Computed values

compound & symmetry & case & functional & remark & result & measured \\
\hline
Y$_{3}$ScO$_{6}$ & No. 8 & fixed Y$_{3}$LuO$_{6}$ cell & PBE & - & mean nearest-neighbor separation 2.201 Å; average distance from the Sc site to its 7 nearest neighbors 2.365 Å & - \\
B1 HfC & - & - & TPSS & - & atomic volume 12.5 Å³/atom & - \\
TiWAl$_{2}$Co$_{2}$ & No. 6 & - & EAM (force field) & - & atomic volume 14.6 Å³/atom & - \\
Ti$_{2}$Ta$_{2}$NbCo$_{5}$ & No. 123 & +1.5% (110) biaxial strain & vdW-DF & doubtful & strain energy 2.609 meV/atom & - \\
SiO$_{2}$ & No. 180 & +1% (0001) biaxial strain & PBEsol & - & strain energy 1.134 meV/atom; average in-plane stress (σ$_{xx}$ + σ$_{yy}$)/2 (tensile > 0) 1.428 GPa & - \\
In$_{3}$GaAl$_{2}$N$_{6}$ & No. 8 & - & PBEsol & - & atomic volume 13.0 Å³/atom & - \\
Al$_{2}$O$_{3}$ & No. 36 & - & rigid-ion Morse (force field) & - & atomic volume 11.9 Å³/atom & Al2O3 (R-3c): volume = 8.47 Å³/atom (diffraction) \\
ordered Sn$_{0.5}$Ge$_{0.125}$Si$_{0.375}$ & No. 160 & -0.5% (0001) biaxial strain & r2SCAN & - & average DOS within approximately ±0.2 eV of the Fermi level 0.172 states/eV per atom & - \\
Sc$_{4}$GaAl$_{3}$N$_{8}$ & No. 6 & +2% strain along the [100] axis, no transverse cell relaxation & PBE & - & theoretical lowest direct band-gap energy E$_{dir}$ 0.669 eV & - \\
MnGaAlS$_{4}$ & - & 2D sheet, uniaxial strain of +3% in the sheet plane, transverse to the shortest primitive vector & PBE & - & mean nearest-neighbor separation 2.325 Å; thickness t measured between outermost atomic centres 9.107 Å; smallest first-neighbour distance of aluminum 2.202 Å; longest Al–neighbour distance in the first coordination sphere 2.371 Å; in-plane strain perpendicular to the loading direction -1.146 % & - \\
ordered Mg$_{0.5}$Zn$_{0.5}$O & No. 156 & - & mBJ & - & theoretical lowest direct band-gap energy E$_{dir}$ 3.410 eV & Mg0.5Zn0.5O (alloy, P63mc): band gap = 4.5 eV (film) \\
MnCoPt$_{3}$Ni$_{3}$ & No. 115 & - & LDA & - & formation energy from the elements -0.08 eV/atom & - \\
AgWO$_{3}$ & No. 221 & - & r2SCAN & - & mass per unit volume 9.535 g/cm^3; mean nearest-neighbor separation 2.110 Å; unit cell dimension a 3.896 Å; average distance from the Ag site to its 12 nearest neighbors 2.755 Å & - \\
NbTi$_{3}$Ge$_{4}$Si$_{4}$ & No. 5 & - & PET-OMat-S (machine-learned potential) & - & formation energy from the elements -0.47 eV/atom & - \\
Bi$_{2}$Te$_{2}$S & - & 2D sheet & RPBE+D3 & - & directionally averaged hole effective mass (harmonic mean) 0.369 m0 & - \\
NiAs-type TiSb & No. 194 & ε_[0001] = +3%, uniaxial & SCAN & - & average DOS within approximately ±0.2 eV of the Fermi level 0.886 states/eV per atom; mean carrier speed at the Fermi energy 2.752 10⁵ m/s & - \\
Ru$_{3}$Mo & No. 47 & - & rev-vdW-DF2 & - & average DOS within approximately ±0.2 eV of the Fermi level 0.997 states/eV per atom & - \\
ScH$_{2}$F & No. 123 & - & PBE & - & mass per unit volume 1.778 g/cm^3; mean nearest-neighbor separation 1.969 Å; unit cell dimension a 3.901 Å; unit-cell parameter c 4.050 Å; average distance from the Sc site to its 4 nearest neighbors 1.951 Å & - \\
Hf$_{3}$Zr$_{3}$N$_{4}$O$_{6}$ & No. 8 & - & HSE06@PBE & - & theoretical lowest direct band-gap energy E$_{dir}$ 4.519 eV & - \\
Ba$_{2}$LaSbO$_{6}$ & No. 12 & pressure: 3 GPa & PBEsol & - & theoretical lowest direct band-gap energy E$_{dir}$ 4.164 eV & - \\
alumotantite (AlTaO$_{4}$) & - & ε_[010] = +1%, uniaxial & PBE & - & theoretical E$_{gap}$ 3.34 eV & - \\
TiMoCo$_{2}$ & No. 225 & - & WC & - & theoretical E$_{gap}$ 0.00 eV & - \\
HfSnCl$_{6}$ & No. 149 & pressure: 3 GPa & vdW-DF-C09 & - & theoretical E$_{gap}$ 2.71 eV & - \\
Fe$_{2}$Co$_{3}$Ni$_{3}$ & No. 99 & - & r2SCAN & - & formation energy from the elements -0.08 eV/atom & - \\